Q: What does PET-OMat-S (machine-learned potential) give for AlB2N3 (space group I-4m2, No. 119) (biaxial ε∥ = +0.5%, (100) plane)?
A: The volume per atom is 7 Å³/atom.

Task: estimate the DFT-r2SCAN result for HfWCN (space group P3m1, No. 156).
Answer: volume per atom 11 Å³/atom

Task: estimate the MS2 result for rock-salt ZrN (space group Fm-3m) (at 2.5 GPa).
Answer: volume per atom 12 Å³/atom
In the lab, ZrN (Fm-3m) at ambient pressure shows a volume of 11.99 Å³/atom (diffraction).

Task: estimate the DFT (LDA) result for L21 ScAu2In.
Answer: volume per atom 18 Å³/atom
Measurements on ScAu2In (Fm-3m) find a volume of 18.73 Å³/atom (diffraction).

Task: estimate the DFT-r2SCAN result for alpha-NiS (space group P63/mmc, No. 194).
Answer: volume per atom 13 Å³/atom
In experiments on it, the volume is 13.71 Å³/atom (300 K, diffraction).

Task: estimate the MACE-MPA-0 (machine-learned potential) result for half-Heusler HfPtGe (biaxial ε∥ = -1%, (110) plane).
Answer: volume per atom 19 Å³/atom

Q: What does DFT-r2SCAN give for diamond cubic Sn?
A: The volume per atom is 35 Å³/atom.
Experiment gives Sn (Fd-3m) a volume of 34.19 Å³/atom (diffraction).

Q: What does PW91 give for MgAu2 (space group Fd-3m, No. 227)?
A: The volume per atom is 20 Å³/atom.

Q: What does DFT-PBEsol give for ordered Ga0.5Al0.5N (space group R-3m, No. 166) (ε_[0001] = -0.8%, uniaxial)?
A: The volume per atom is 9 Å³/atom.

Q: What does MACE-MPA-0 (machine-learned potential) give for B2 RuGa?
A: The volume per atom is 14 Å³/atom.
When it is measured, the volume is 13.64 Å³/atom (diffraction).

Q: What does GFN1-xTB (tight binding) give for cubic AlP (ε_[001] = +1.6%, uniaxial)?
A: The volume per atom is 22 Å³/atom.

Task: estimate the LAK result for Li2ClF (space group P4/mmm, No. 123).
Answer: volume per atom 13 Å³/atom

Task: estimate the WC result for 2H-CuGaO2 (space group P63/mmc).
Answer: volume per atom 11 Å³/atom
As measured, CuGaO2 (R-3m) has a volume of 11.32 Å³/atom (diffraction).

Task: estimate the EAM (force field) result for AgAl3 (space group Pm-3m).
Answer: volume per atom 17 Å³/atom

Task: estimate the PET-OMAD-S (machine-learned potential) result for ordered CdTe0.75Se0.25 (space group P-43m, No. 215).
Answer: volume per atom 33 Å³/atom

Task: estimate the PET-OMAD-S (machine-learned potential) result for CoNi3Si8 (space group Pm-3m, No. 221).
Answer: volume per atom 13 Å³/atom